[PBE+D3] Si3C5 (P-43m), -0.75% biaxial strain in the (001) plane: volume = 9 Å³ per atom
[PBE] Bi2AlIn (Amm2): density of states within about 0.2 eV of the Fermi level = 0.387 states/eV per atom, mean Fermi velocity = 8.834 10⁵ m/s
[PBEsol] Na6GeO (P-6m2): formation energy = -0.3 eV per atom
[MACE-MPA-0 (machine-learned potential)] Al2AgCo (P4/mmm), uniaxial [001] strain of +2%: energy relative to the unstrained cell = 0.952 meV/atom, uniaxial stress, positive in tension = 1.074 GPa
[r2SCAN] TiZrBa2O6 (P4/mmm), under 2 GPa pressure (remark: doubtful): hole mass (harmonic mean over directions) = 1.189 m_e
[PBEsol] vacancy-ordered double perovskite cesium tin(IV) iodide (remark: doubtful): shear modulus (Hill average) = 3.53 GPa, Young's modulus (Hill average) = 9.60 GPa, elastic constant C11 = 12.71 GPa, elastic constant C12 = 10.82 GPa, elastic constant C44 = 7.80 GPa, Poisson's ratio (Hill average) = 0.360
[PBE] Li6PBi (P-6m2), +1.5% biaxial strain parallel to (0001): strain normal to the (0001) plane = -0.084 %
[LDA] MoTaS2Se2 (P3m1): formation energy = -1.0 eV per atom
[PBE] Rh3Fe3AsP2 (Pm), uniaxial [010] strain of +1.5%: net magnetic moment = 0.7 μB per atom
[PBE+U] MnCr2Sr3O9 (P63/mmc): lattice constant a = 5.510 Å, lattice constant c = 13.66 Å
[PET-OMat-S (machine-learned potential)] CaLa4ZnSe8 (I-4): volume = 26 Å³ per atom
[vdW-DF-cx] titanium aluminum carbide 312 (Ti3AlC2) (P63/mmc), +1.5% biaxial strain parallel to (0001): density of states within about 0.4 eV of the Fermi level = 0.318 states/eV per atom
[PBEsol] Fe7Cr5Y (Imm2), +1% biaxial strain parallel to (001): lattice constant a = 4.702 Å, lattice constant b = 8.188 Å, lattice constant c = 8.115 Å, density = 7.865 g/cm³, mean distance to the nearest neighbour = 2.336 Å, shortest distance from Cr to its first shell of neighbours = 2.157 Å
[PBE] CrVNd2O6 (P4/mmm): net magnetic moment = 1.0 μB per atom
[rVV10] tin monoxide (SnO) (Pmn21), -2% biaxial strain parallel to (010): volume = 19 Å³ per atom [experiment: unstrained SnO (P4/nmm): volume 18.13 Å³/atom (296 K, diffraction)]
[r2SCAN] Sn2Cu3Ni2Co (Pm), uniaxial [100] strain of +1.5%: volume = 13 Å³ per atom